Computed values

When the Ag(001)–rutile-structured SiO2(110) interface is calculated with r2SCAN+rVV10, the spacing is 2.15 Å.
When the Al0.8Sr0.2O1.4/GaN heterojunction is calculated with r2SCAN (remark: a learned potential made the glass), the insulator density is 3.07 g/cm³ and the insulator's optical permittivity is 2.59.
When Fe3Sn2 (R-3m) is measured, the ordered moment is 2.02 μB (rhombohedral, for Fe, 4.2 K) and the net moment is 1.26 μB/atom (roughly, at 5 K, by magnetometry, on a single crystal). We ran r2SCAN on kagome Fe3Sn2 and found that its largest atomic moment is 2.64 μB, its magnetisation is 1.04 T, its size of the spin polarisation at Fermi level is 23 % and its lead of parallel spins over the best other order is 10 meV per magnetic atom.
When the tetragonal CuAl2(101)/tetragonal K2HgO2(001) interface, coincidence cell 2 is calculated with r2SCAN+rVV10, the shortest distance across is 1.75 Å and the interface dipole is 2.23 eV.
When the cubic TiN(100)/rhombohedral AgScO2(01-12) interface is calculated with r2SCAN+rVV10 (remark: this method failed a lab check: work of separation), the work of separation is 1.09 J/m².
When Cr in contact with ZnS(001) is calculated with r2SCAN, the interface energy is 1.63 J/m².
We ran r2SCAN+rVV10 on the 2D heterostructure SnS/Bi2Te3 (remark: unreliable, as it has next to no gap) and found that its binding energy is 18.0 meV/Å², its spacing is 3.39 Å and its interface dipole is -0.110 eV.
When Pa-3 PdAs2(100) on Fm-3m CrN(100) is calculated with r2SCAN+rVV10 with HSE06 band edges (remark: this method failed a lab check: a barrier's change between two metals on one substrate), the electron barrier is 0.764 eV and the hole barrier is 0.855 eV.
When the cubic BaZrO3(110)/tetragonal CdSnP2(110) interface is calculated with r2SCAN+rVV10, the work of separation is 1.16 J/m², the shortest distance across is 2.07 Å and the interface dipole is -1.28 eV.
When I4/mcm Mo5Si3(110) on Pm-3m LuMg(100) is calculated with r2SCAN+rVV10, the work of separation is 3.36 J/m², the shortest distance across is 2.67 Å and the contact potential is 1.63 eV.
We ran r2SCAN+rVV10 with HSE06 band edges on hexagonal KSnAs(10-10) on cubic BaZrO3(100) and found that its valence offset (film less substrate) is 3.92 eV and its conduction offset (film less substrate) is 0.105 eV.
We ran r2SCAN+rVV10 on the hexagonal InN(10-10)/orthorhombic MoO3(100) interface and found that its work of separation is 0.483 J/m², its shortest distance across is 2.26 Å and its interface dipole is -1.46 eV.